DFT results

Li4AsCl (R-3m) / PET-OMat-S (machine-learned potential) / lowest optical phonon at the zone centre (negative if imaginary) -71.96 cm⁻¹
rock-salt LiCl (Fm-3m) / WC / formation energy -1.88 eV per atom [experiment: formation enthalpy = -408.5 kJ/mol, or -2.117 eV/atom (compiled standard enthalpy)]
ZrSSe, two-dimensional crystal, in-plane εxx = εyy = +2% / HSE / calculated band gap 1.62 eV
AlYO₃ (R32), pressurized to 4 GPa / HSE / calculated smallest direct gap 6.012 eV
anatase TiO₂ / GW (G0W0 from PBE) / calculated band gap 3.58 eV [experiment: band gap = 3.2 eV (anatase, bulk)]
ordered In₀.₆Ga₀.₄P₀.₆As₀.₄ (Imm2), biaxial ε∥ = -1.5%, (010) plane / LDA / mean electron effective mass 0.04 electron masses
ordered W₀.₇₅Mo₀.₂₅O₃ (Pmm2) / GGA-PBEsol / lowest optical phonon at the zone centre (negative if imaginary) -222.4 cm⁻¹
HfVAlC (P-3m1), P-3m1 order with 25% unlike pairs / vdW-DF-cx (remark: doubtful: it includes the strain energy of another functional's geometry) / energy relative to the P-3m1 order with 0% unlike pairs 7.626 meV/atom